DFT results

ZnIn4P4S (space group R3m) by MACE-MPA-0 (machine-learned potential) (remark: without LO-TO splitting) → highest-frequency Γ mode without LO–TO splitting 338 1/cm
L12 TiPd3, -1.5% [111] uniaxial strain by CHGNet 0.3.0 (machine-learned potential) (remark: without LO-TO splitting) → highest-frequency Γ mode without LO–TO splitting 155 1/cm
Co2ZnGe2 (cobalt zinc germanide) (space group P-3m1) by HISS (remark: without LO-TO splitting) → highest-frequency Γ mode without LO–TO splitting 315 1/cm
TiAl2Si (titanium aluminum silicide) (space group I4/mmm), in the ZrAl2Si lattice by SevenNet-l3i5 (machine-learned potential) (remark: without LO-TO splitting) → highest-frequency Γ mode without LO–TO splitting 288 1/cm
intermetallic ZrPd2Ga (space group Fm-3m) by HSE12 (remark: without LO-TO splitting) → highest-frequency Γ mode without LO–TO splitting 184 1/cm
CrSbF6 (space group R-3) by HSE (remark: doubtful: it relaxed to a cell whose proportions differ from the given one's by over 8%; without LO-TO splitting) → highest-frequency Γ mode without LO–TO splitting 596 1/cm
Pb2SSeTe2 (space group C2) by GGA-PBEsol (remark: without LO-TO splitting) → highest-frequency Γ mode without LO–TO splitting 265 1/cm
SrWO4 (space group R-3m) by GGA-PBEsol (remark: without LO-TO splitting) → highest-frequency Γ mode without LO–TO splitting 814 1/cm; vs measured: SrWO4 (I41/a): highest zone-centre phonon = 921 cm⁻¹ (room-temperature Raman scattering)